{"formula": "InGa3N4", "sg": "I-42m", "xc": "HSE06", "calculated electronic band gap [eV]": 2.2, "measured": "In0.25Ga0.75N (alloy, wurtzite, P63mc): band gap = 2.71 eV (film, spectroscopic ellipsometry)"}
{"formula": "Se₈SiTa₄", "sg": "No. 216", "case": "(001) surface, film thickness 15.5 Å", "xc": "MVS", "density of states within about 0.2 eV of the Fermi energy [states/eV per atom]": 0.261}
{"formula": "Cd₂Hg₂MgTe₅", "sg": "No. 44", "xc": "HISS", "calculated direct band gap [eV]": 1.383}
{"formula": "HfMgN₂", "sg": "No. 166", "xc": "optB88-vdW", "calculated maximum bandgap in the neighbourhood of the Fermi energy [eV]": 1.252, "calculated HOMO-LUMO gap [eV]": 1.252}
{"formula": "In5AsSb4", "sg": "R-3m", "xc": "rev-vdW-DF2", "density of states within about 0.2 eV of the Fermi energy [states/eV per atom]": 0.595}
{"formula": "STe₃Ti₂", "sg": "No. 6", "xc": "rVV10", "lowest zone-center optical phonon frequency (negative if imaginary) [cm-1]": 83.83}
{"formula": "Al₂Co₃Si", "sg": "No. 123", "case": "(110) surface, film thickness 3.9 Å", "xc": "r2SCAN", "remark": "doubtful", "DOS spin polarization near E_F [%]": -23.28}
{"formula": "HfO₄V", "sg": "No. 14", "case": "(001) surface, film thickness 4.9 Å", "xc": "vdW-DF", "electron affinity χ [eV]": 5.0}
{"formula": "BiSbSe₂Te", "sg": "No. 11", "xc": "rVV10", "bulk modulus B [GPa]": 35, "measured": "BiSbSe2Te (alloy, R-3m): bulk modulus = 46.5 GPa (high-pressure X-ray diffraction)"}
{"formula": "N₈TaY₃Zr₃", "sg": "No. 166", "case": "neutral interstitial Ta, 60-atom supercell, referenced to the pure elements", "xc": "r2SCAN", "remark": "doubtful", "formation energy [eV]": 0.2}
{"formula": "ScTi3Fe8", "sg": "R3m", "case": "Cu substituting for Fe (site 1 of 4), 1 in 24", "xc": "r2SCAN", "remark": "doubtful", "a [Å]": 4.868, "c-axis lattice parameter [Å]": 23.92, "average distance from the dopant site to its 6 nearest neighbors [Å]": 2.484, "ΔV_atom/V_atom [%]": 0.139}
{"formula": "Ag₂HfS₈Sc₂Zr", "sg": "No. 12", "xc": "r2SCAN", "mean atomic volume [Å3/atom]": 22}
{"formula": "calcium-intercalated graphite (C₆Ca)", "case": "(101̄0) surface, film thickness 5.0 Å", "xc": "PBEsol", "remark": "doubtful", "E_vac − E_F [eV]": 3.4}
{"formula": "Al₂As₂InN", "sg": "No. 8", "case": "N-site O, 1 out of 6", "xc": "PBEsol", "substitutional energy [eV]": -2.7}
{"formula": "In2Ga2Al3As7", "sg": "Cm", "case": "Cd substituting for Al (site 3 of 3), 1 in 9", "xc": "TM", "calculated maximum bandgap in the neighbourhood of the Fermi energy [eV]": 0.431, "calculated HOMO-LUMO gap [eV]": 0.000}
{"formula": "MoSSe₃W", "sg": "No. 25", "case": "S-site Cl, 1 out of 8", "xc": "SevenNet-l3i5+D3(BJ) (machine-learned potential)", "substitutional energy [eV]": 0.3}
{"formula": "Cd₂Mg₃S₃Se₃Zn", "sg": "No. 8", "xc": "PBEsol", "heat of formation [eV/atom]": -1.0}
{"formula": "As₄Ga₃In₂P", "sg": "No. 8", "case": "neutral missing In atom, supercell size: 30 atoms", "xc": "PBEsol", "calculated HOMO-LUMO gap [eV]": 0.000}
{"formula": "LaO₅SiY", "sg": "No. 7", "xc": "r2SCAN+rVV10", "calculated maximum bandgap in the neighbourhood of the Fermi energy [eV]": 5.296, "calculated HOMO-LUMO gap [eV]": 5.296}
{"formula": "AlGaS₃", "case": "neutral missing S atom (next to 3 Al and 1 Ga) in a sheet, supercell size: 20 atoms", "xc": "PBEsol", "calculated maximum bandgap in the neighbourhood of the Fermi energy [eV]": 2.201, "calculated HOMO-LUMO gap [eV]": 2.201}
{"formula": "CuNi₂Sn", "sg": "No. 47", "xc": "PBEsol", "mean atomic volume [Å3/atom]": 13, "measured": "CuNi2Sn (Fm-3m): volume = 13.05 Å³/atom (diffraction)"}
{"formula": "TaW₆", "case": "(101̄0) thin film, ~10 Å slab cut parallel to the {541} planes of the cubic parent structure", "xc": "PBEsol", "a [Å]": 2.752, "b lattice parameter [Å]": 11.84, "mean nearest-neighbour distance [Å]": 2.651, "thickness excluding van der Waals radii [Å]": 9.368}
{"formula": "CdHg2S3", "sg": "Cc", "xc": "HLE16", "effective mass of electrons [m_0]": 0.15}
{"formula": "ilmenite NiTiO3", "sg": "R-3", "case": "Fe substituting for Ti, 1 in 8", "xc": "PBEsol", "remark": "not the ground state; doubtful", "calculated maximum bandgap in the neighbourhood of the Fermi energy [eV]": 0.251}
{"formula": "CaCo4Sn6", "sg": "I-42m", "xc": "PBEsol", "elastic modulus C33 [GPa]": 207.8, "elastic modulus C44 [GPa]": 70.41, "Poisson's ratio from the Hill-averaged bulk and shear moduli": 0.261, "polycrystalline longitudinal sound velocity [km s⁻¹]": 4.902, "aggregate shear-wave velocity V_S [km s⁻¹]": 2.788, "elastic Debye temperature θ_D [K]": 348.9}
{"formula": "AlAsGeSr₂", "sg": "No. 11", "case": "(010) surface, film thickness 12.8 Å", "xc": "HSE06", "electron affinity χ [eV]": 2.8}
{"formula": "STe₄Zn₅", "sg": "No. 44", "xc": "MACE-MPA-0 (machine-learned potential)", "bulk modulus B [GPa]": 46}
{"formula": "Ga2NP", "sg": "Cm", "case": "(010) surface, 8.8 Å film", "xc": "r2SCAN+rVV10", "VBM depth below vacuum [eV]": 5.1}
{"formula": "InTe", "sg": "No. 166", "case": "2D sheet, 1L nanosheet", "xc": "HSE06+D3", "cleaving energy [J m-2]": 0.2}
{"formula": "Hf₂Se₅Te₃Ti₂", "sg": "No. 6", "case": "2D sheet, 2 layers thick", "xc": "rVV10", "density of states within about 0.2 eV of the Fermi energy [states/eV per atom]": 0.337}
{"formula": "Al₃Ga₂Zn₂", "sg": "No. 12", "xc": "HSE03", "density of states within about 0.2 eV of the Fermi energy [states/eV per atom]": 0.328}
{"formula": "Hf₂Se₃TaTe₃", "sg": "No. 156", "case": "neutral Se on the Te site (site 3 of 3), 36-atom supercell, referenced to the pure elements", "xc": "PET-MAD-S 1.6 (machine-learned potential)", "remark": "doubtful: it includes the strain energy of another functional's geometry", "formation energy [eV]": -0.9}